formula	symmetry	case	theory	remark	result	experiment
Cs2IrOCl5	Cmcm	(001) surface, 12.9 Å film	DFT (LDA)	-	ionization potential 6.0 eV	-
monazite LaPO4	-	-	optB88-vdW	-	computed widest gap near the Fermi level 4.701 eV; computed gap between filled and empty levels 4.701 eV	optical gap = 8.0 eV (host exciton creation energy near 10 K)
c-Zr3N4	-	Sn_Zr, sublattice concentration 1/12	DFT-HSE06	-	substitution energy 5.9 eV	-
hexagonal KScO2(11-20) surface	#194	4.8 Å slab	r2SCAN+D3(BJ)	-	electron affinity 0.9 eV	-
rhombohedral Sc4Ru2NiGa	#166	Ti_Sc (next to 3 Ga, 1 Ni, 4 Ru and 6 Sc), sublattice concentration 1/16	PET-OMat-S (machine-learned potential)	-	substitution energy 0.1 eV	-
orthorhombic Ga2STe2(100) surface	#44	8.2 Å slab	r2SCAN+SOC	doubtful: it includes the strain energy of another functional's geometry	surface energy 0.3 J/m²	-
rhombohedral PtPdAgB	#160	neutral Va_Pt, 28-atom simulation cell	r2SCAN+D3(BJ)	-	density of states within about 0.4 eV of the Fermi level 0.224 states/eV per atom	-
Al2Ga2SeTe5	P1	-	DFT-r2SCAN	-	volume 31 Å³ per atom	-
orthorhombic PtGe2(110) surface	#58	12.7 Å slab	HSEsol	-	computed band gap 0.0 eV	bulk PtGe2 (Pnnm): band gap = 0 eV (metallic, no gap)
orthorhombic Ge2STe	#26	Ga_Ge (next to 1 S), sublattice concentration 1/16	r2SCAN+rVV10	-	computed widest gap near the Fermi level 0.360 eV; computed gap between filled and empty levels 0.000 eV	-
VMoN2	P-6m2	(11-20) surface, 5.6 Å film	PBEsol+DMFT	-	computed band gap 0.0 eV	-
tetragonal NiAu4Cu5	#123	-	AM05	-	computed band gap 0.0 eV	-